According to PET-OMat-S (machine-learned potential), monoclinic Ta₂Se₃ (P2₁/m) (-2% (010) biaxial strain) (remark: without LO-TO splitting) has a highest-frequency Γ mode without LO–TO splitting of 281 cm^-1. At the DFT-LDA level, cubic cesium aluminum hydride (CsAlH₄) (F4̄3m) (remark: without LO-TO splitting) shows a highest-frequency Γ mode without LO–TO splitting of 1726 cm^-1. At the MACE-MPA-0 (machine-learned potential) level, hexagonal Ti₃RuAl₃Sn₂ (P6̄2m) (remark: without LO-TO splitting) shows a highest-frequency Γ mode without LO–TO splitting of 333 cm^-1. At the PET-MAD-S 1.6+D3(BJ) (machine-learned potential) level, orthorhombic ordered YSc₀.₅In₀.₅N₂ (Cmmm) (remark: without LO-TO splitting) shows a highest-frequency Γ mode without LO–TO splitting of 624 cm^-1. According to GGA-PBEsol, rhombohedral Zn₃MoO₆ (R3) (-1% (0001) biaxial strain) (remark: without LO-TO splitting) has a highest-frequency Γ mode without LO–TO splitting of 785 cm^-1. At the PET-OMat-S (machine-learned potential) level, rhombohedral Nb₄W (R3̄m) (remark: without LO-TO splitting) shows a highest-frequency Γ mode without LO–TO splitting of 209 cm^-1. According to MACE-MPA-0 (machine-learned potential), monoclinic In₄GeO₈ (C2/m) (remark: without LO-TO splitting) has a highest-frequency Γ mode without LO–TO splitting of 671 cm^-1. At the GGA-PBEsol level, Ag2GeS2Te (Cmc21) (+4.5% shear strain between [010] and [001]) (remark: without LO-TO splitting) shows a highest-frequency Γ mode without LO–TO splitting of 384 cm^-1. According to GGA-PBEsol, tetragonal MgScSi₂ (P4/mmm) (with the lattice vectors of MgScGe₂) (remark: without LO-TO splitting) has a highest-frequency Γ mode without LO–TO splitting of 283 cm^-1. At the HSE06 hybrid DFT level, cubic MgTaRu₂ (Fm3̄m) (remark: without LO-TO splitting) shows a highest-frequency Γ mode without LO–TO splitting of 336 cm^-1. At the rVV10 level, rhombohedral LaBr₂I (R3̄m) (remark: without LO-TO splitting) shows a highest-frequency Γ mode without LO–TO splitting of 168 cm^-1. According to GGA-PBEsol, orthorhombic MoAg (Amm2) (remark: without LO-TO splitting) has a highest-frequency Γ mode without LO–TO splitting of 231 cm^-1. At the GGA-PBEsol level, 2H-copper gallium oxide (P6₃/mmc) (remark: without LO-TO splitting) shows a highest-frequency Γ mode without LO–TO splitting of 750 cm^-1. In the lab, CuGaO2 (rhombohedral delafossite, R-3m) shows a highest zone-centre phonon of 729 cm⁻¹ (Raman spectroscopy). According to MACE-MPA-0 (machine-learned potential), AuPt2Zn (I-4m2) (-3% biaxial strain in the (001) plane, other dimensions held) (remark: without LO-TO splitting) has a highest-frequency Γ mode without LO–TO splitting of 188 cm^-1. According to HISS, tetragonal MgAg₂Sn (P4/mmm) (remark: without LO-TO splitting) has a highest-frequency Γ mode without LO–TO splitting of 222 cm^-1. According to HISS, trigonal NaSrRhF₆ (P312) (remark: without LO-TO splitting) has a highest-frequency Γ mode without LO–TO splitting of 566 cm^-1. At the PET-MAD-S 1.6 (machine-learned potential) level, monoclinic IrPt₅ (C2/m) (remark: without LO-TO splitting) shows a highest-frequency Γ mode without LO–TO splitting of 189 cm^-1. According to GGA-PBEsol, rutile tin dioxide (P4₂/mnm) (under +3.6% shear between [001] and [110]) (remark: without LO-TO splitting) has a highest-frequency Γ mode without LO–TO splitting of 734 cm^-1. As measured, unstrained SnO2 (rutile (cassiterite), P42/mnm) has a highest zone-centre phonon of 773 cm⁻¹ (Raman). According to PET-MAD-S 1.6 (machine-learned potential), CdHg3SSeTe2 (Cm) (remark: without LO-TO splitting) has a highest-frequency Γ mode without LO–TO splitting of 239 cm^-1. At the GGA-PBEsol level, tetragonal ordered GaP₀.₈As₀.₂ (I4̄m2) (remark: without LO-TO splitting) shows a highest-frequency Γ mode without LO–TO splitting of 378 cm^-1. According to DFT-LDA, CsAsH2 (Cm) (remark: without LO-TO splitting) has a highest-frequency Γ mode without LO–TO splitting of 2052 cm^-1. According to PET-MAD-S 1.6+D3(BJ) (machine-learned potential), monoclinic KRbMg₃GeP₄ (P2) (-2.4% strain applied along the [001] axis) (remark: without LO-TO splitting) has a highest-frequency Γ mode without LO–TO splitting of 389 cm^-1. According to r²SCAN+D3(BJ)-ATM, hexagonal CsScS₂ (P6₃/mmc) (3 GPa) (remark: without LO-TO splitting) has a highest-frequency Γ mode without LO–TO splitting of 386 cm^-1. According to GGA-PBEsol, rhombohedral Ca₂PCl (R3̄m) (remark: without LO-TO splitting) has a highest-frequency Γ mode without LO–TO splitting of 276 cm^-1. According to HSE06 hybrid DFT, tetragonal MnFeAl₂ (P4/mmm) (-1% (100) biaxial strain) (remark: without LO-TO splitting) has a highest-frequency Γ mode without LO–TO splitting of 304 cm^-1. At the GGA-PBEsol level, La2SnTe (R-3m) (remark: without LO-TO splitting) shows a highest-frequency Γ mode without LO–TO splitting of 138 cm^-1. At the EAM (force field) level, tetragonal Fe₂Ni₃Cu (P4/mmm) (remark: without LO-TO splitting) shows a highest-frequency Γ mode without LO–TO splitting of 300 cm^-1. According to HSE06 hybrid DFT, CdSe (Fm-3m) (-1.2% biaxial strain in the (110) plane) (remark: without LO-TO splitting) has a highest-frequency Γ mode without LO–TO splitting of 102 cm^-1. Experimentally, unstrained CdSe (P63mc) has a zone-centre TO phonon of 5.13 THz. According to vdW-DF3-opt1, tetragonal BSi₂P (I4̄2d) (2 GPa) (remark: without LO-TO splitting) has a highest-frequency Γ mode without LO–TO splitting of 770 cm^-1. At the r2SCAN meta-GGA level, Fr5CuO2Te (P4/mmm) (remark: without LO-TO splitting) shows a highest-frequency Γ mode without LO–TO splitting of 605 cm^-1. At the PET-OMat-S (machine-learned potential) level, tetragonal W₅Cr (P4/mmm) (with the lattice vectors of V₅Cr) (remark: without LO-TO splitting) shows a highest-frequency Γ mode without LO–TO splitting of 369 cm^-1. According to PET-OMat-S (machine-learned potential), orthorhombic Pb₃Ge₃Si₂ (Pmm2) (remark: without LO-TO splitting) has a highest-frequency Γ mode without LO–TO splitting of 333 cm^-1.